Calculated properties

AM05 run on HgMg4Se2Te3 in Imm2 finished: heat of formation = -0.8 eV/atom
DFT-PBEsol run on GaAl3La4O12 in P-1 finished: heat of formation = -3.2 eV/atom
hybrid DFT (HSE06) run on ZnSiPSb in I212121 finished: highest Gamma-point phonon wavenumber of the calculated cell = 441.1 cm-1
PET-OMat-S (machine-learned potential) run on IrNiSi4 in R-3m finished: K0 = 157 GPa
hybrid DFT (HSE06) run on Au3Hf2 in P4/nmm, using the Ti2Au3 cell parameters finished: density of states within about 0.2 eV of the Fermi energy = 0.227 states/eV per atom
DFT (r2SCAN) run on AgK3Br2 in I4/mmm finished: average volume per atom = 38 Å³ per atom
r2SCAN0 run on α-Zn2V2O7 in C2/c, -1.5% uniaxial strain along [001] finished: computed minimum direct energy gap = 5.395 eV, E_strain = 1.159 meV atom⁻¹, uniaxial normal stress (compression negative) = -1.884 GPa
ωB97X run on PbNa2K2O4 in C2/m finished: computed minimum direct energy gap = 6.961 eV
rVV10 run on ZrHf2S2Se4 in C2/m finished: heat of formation = -1.4 eV/atom
PET-OMAD-S (machine-learned potential) run on In5P4Sb in Imm2 finished: K0 = 59 GPa
PET-OMAD-S (machine-learned potential) run on rock salt CdO, -0.75% (110) biaxial strain finished: average volume per atom = 13 Å³ per atom; vs expt.: unstrained CdO (Fm-3m): volume = 12.95 Å³/atom (diffraction)
DFT-PBEsol run on Ta2PtPd in Cmmm, +1.5% biaxial strain in the (001) plane, other dimensions held finished: density of states within about 0.2 eV of the Fermi energy = 0.649 states/eV per atom, Fermi velocity averaged over the Fermi surface = 5.377 10⁵ m/s, average in-plane stress (tensile positive) = 8.437 GPa
hybrid DFT (HSE06) run on Zn3MgS2Te2 in C2, -1.6% uniaxial deformation along [100] finished: a-axis lattice constant = 12.77 Å, lattice parameter b = 5.893 Å, lattice parameter c = 5.885 Å, crystal density = 4.512 g/cm³, ⟨dNN⟩ = 2.448 Å, shortest bond length from Te to its first coordination sphere = 2.635 Å
DFT (r2SCAN) run on Mg3Sb2O8 in R-3m finished: average high-frequency dielectric constant = 3.434, polarization-averaged long-wavelength refractive index = 1.853
RPA@r2SCAN run on ZrSi3C4 in P-4m2 finished: heat of formation = -0.1 eV/atom
DFT (r2SCAN) run on CuCo3Nb2 in R-3m (remark: doubtful: the cells may be in different spin or electronic states, so their differences needn't come from the stated change) finished: K0 = 237 GPa
PET-MAD-S 1.6 (machine-learned potential) run on Hf4Si2CN in P-3m1 finished: average volume per atom = 15 Å³ per atom
DFT (r2SCAN) run on GaAu2BS4 in I-4 finished: crystal density = 6.767 g/cm³, ⟨dNN⟩ = 2.128 Å, a-axis lattice constant = 5.483 Å, lattice parameter c = 9.838 Å, average of the 4 shortest interatomic distances from the Au site = 2.510 Å
PBEsol+SOC run on Ag3CrS4 in P-43m finished: computed E_gap = 0.0 eV
MS2 run on ZnMg3O4 in P4/mmm (remark: doubtful: it includes the strain energy of another functional's geometry) finished: heat of formation = -2.4 eV/atom
DFT-PBEsol run on Cu3YSi2 in Cmmm finished: lowest q = 0 optical phonon frequency ν_opt (minus sign if imaginary) = 107.7 cm-1, electron-phonon coupling strength λ = 0.310, electron mean free path at 300 K = 11.54 nm
DFT-PBEsol run on SnCSi6 in P-42m finished: average volume per atom = 19 Å³ per atom
LAK run on SnAgLaSr in F-43m finished: average volume per atom = 32 Å³ per atom
DFT-PBEsol run on TlHSnF6 in P1 finished: heat of formation = -2.1 eV/atom
DFT-PBEsol run on RuPSe in P21/c finished: average volume per atom = 16 Å³ per atom
hybrid DFT (HSE06) run on CoV3Hf2 in R-3m finished: computed E_gap = 0.0 eV
DFT (LDA) run on Ni2ZrSi2 in I4/mmm, at 5 GPa finished: average volume per atom = 13 Å³ per atom; vs expt.: Ni2ZrSi2 (I4/mmm) at ambient pressure: volume = 13.61 Å³/atom (diffraction)
DFT-PBEsol run on NiZnNbMg in F-43m (remark: without LO-TO splitting) finished: highest Γ-point phonon frequency = 302 cm-1
hybrid DFT (HSE06) run on In4N3Sb in Pmm2 finished: density of states within about 0.4 eV of the Fermi energy = 0.140 states/eV per atom
hybrid DFT (HSE06) run on Hf2WNi in P4/mmm finished: density of states within about 0.2 eV of the Fermi energy = 0.621 states/eV per atom, Fermi velocity averaged over the Fermi surface = 5.294 10⁵ m/s
DFT-PBEsol run on AlCa2O4 in I4/mmm finished: average volume per atom = 11 Å³ per atom
DFT-PBEsol run on Mg5ZnS2Te4 in P3m1 finished: θD^el = 215.9 K